| Compound | Space group | Case | lab value | Method | Remark | Result |
|---|---|---|---|---|---|---|
| InGaV₂O₈ | No. 12 | - | - | SCAN+rVV10 | - | formation energy per atom -2.38 eV atom⁻¹ |
| potassium metatantalate | No. 221 | [001], [110] shear strain component = +3.6% | - | r²SCAN | - | mean nearest-neighbour distance 2.153 Å; minimum distance from O to its nearest neighbors 1.995 Å; d_max from O to its first coordination shell 1.995 Å |
| NbWAl | No. 107 | - | - | PBEsol+DMFT | - | maximum PM-phase persistent d-shell moment 0.047 μB; highest instantaneous on-site magnetic moment of the d electrons 1.711 μB; quasiparticle mass renormalisation 1.047 |
| Fe2Al | P-3m1 | - | - | r²SCAN | - | cell length a 4.085 Å; lattice parameter c 2.557 Å; mass density 6.232 g/cm³; mean nearest-neighbour distance 2.476 Å; mean interatomic distance between iron and its 14 nearest neighbouring atoms 2.697 Å |
| Li₇TaO₆ | No. 146 | - | - | GGA-PBEsol | without LO-TO splitting | highest phonon wavenumber at q = 0 (without LO–TO splitting) 741 1/cm |
| ZnBiO₂I | No. 107 | - | - | r2SCAN+D4 | - | static dielectric constant ε_0 30.8 |
| wurtzite beryllium monoxide | - | +2% biaxial strain parallel to (101̄0) | unstrained BeO (P63mc): volume = 6.90 Å³/atom (diffraction) | MS-B86bl | - | atomic volume 7.3 Å3/atom |
| Mg₂CdZnSe₂S₂ | No. 38 | - | - | r²SCAN | - | mean interatomic distance between sulfur and its 4 nearest neighbouring atoms 2.467 Å |